Simulation summary

Formula, Space group, System, Theory, Result, expt.
Cd8S6TeSe, #6, in the unit cell of Hg8S6TeSe, GGA-PBEsol, computed lowest direct band-gap energy E_dir 0.776 eV, -
AgSc4AlSe8, #111, -, MS2, cell volume per atom 28.7 Å^3/atom, -
LiAlSe2, #25, -, r²SCAN, median ħω of optical transitions 6.894 eV; energy per atom referenced to the I-42d atomic arrangement 24.01 meV per atom, -
gillespite-type SrCrSi4O10, -, -, GGA-PBEsol, net spin moment 0.25 μB/atom, -
Co3Ni5, #123, -, MACE-MPA-0 (machine-learned potential), c44 141.2 GPa; ν_H 0.286; polycrystalline longitudinal elastic wave velocity v_l 6.413 km s⁻¹; transverse sound velocity v_t of the polycrystalline aggregate 3.510 km s⁻¹; Θ_D (elastic) 524.7 K, -
CS2, #62, -, HSE06+D3, computed E_gap 4.16 eV, -
Ti7W6O30, #143, -, BLYP, cell volume per atom 13.1 Å^3/atom, -
K2PbMnV2O8, P-3m1, -, PBEsol+DMFT, largest long-lived d-shell local moment in the paramagnetic state 4.801 Bohr magnetons; instantaneous d-shell moment (maximum over sites) 4.822 Bohr magnetons, -
CsRbPdGe2, #187, -, r²SCAN, hole effective mass (harmonic mean over directions) 0.553 m_e; G_H 7.22 GPa; E_VRH 19.08 GPa; ν_H 0.322, -
SiSbTe3, Cm, Cm order with 63% unlike pairs, r2SCAN+rVV10, "N(E) within ~0.4 eV of E_F 0.346 states/eV per atom; E − E(Cm order, 33% unlike pairs) -8.538 meV per atom", -
Ti2Te3, R-3, -, DFT-LDA, computed E_gap 0.00 eV, -
C20H10N4O2, P-1, at 2 GPa, r2SCAN+D3(BJ), cell volume per atom 9.0 Å^3/atom, "C20H10N4O2 (P-1) at ambient pressure: volume 10.30 Å³/atom (296 K, diffraction)"
Fe3CoNi12, #123, -, r²SCAN, computed E_gap 0.00 eV, -
ZrSi2, Cmcm, -, rSCAN, N(E) within ~0.2 eV of E_F 0.236 states/eV per atom, -
MgScZn, #129, -, GGA-PBEsol, lowest optical phonon frequency at Γ (imaginary shown as negative) 89.90 1/cm, -
SnBi2ZrO6, R3, -, HSE, computed lowest direct band-gap energy E_dir 2.997 eV, -